compound; space group; system; measured; method; volume [Å³ per atom]
Sn2GeSeTe2; P3m1; +1% biaxial strain in the (0001) plane; -; PET-MAD-S 1.6 (machine-learned potential); 30.1
Co2PdSi6; P-3m1; -; -; MACE-MPA-0 (machine-learned potential); 14.0
ordered Ge0.625Si0.375; Cm; -; -; GGA-PBE; 22.5
Ge2Si; P3m1; -; -; GGA-PBE; 22.7
NaTiNBr; R3m; -; -; PET-OMat-S (machine-learned potential); 16.6
kesterite CZGeSe; -; -2.25% equibiaxial strain in (001); unstrained Cu2ZnGeSe4 (I-42m): volume 21.73 Å³/atom (diffraction); GGA-PBEsol; 21.1
Na2Al2SSe3; P3m1; -; -; PET-OMAD-S+D3(BJ) (machine-learned potential); 23.4
ordered In0.75Ga0.25Te0.25Se0.75; Cm; -; -; DFT-LDA; 28.7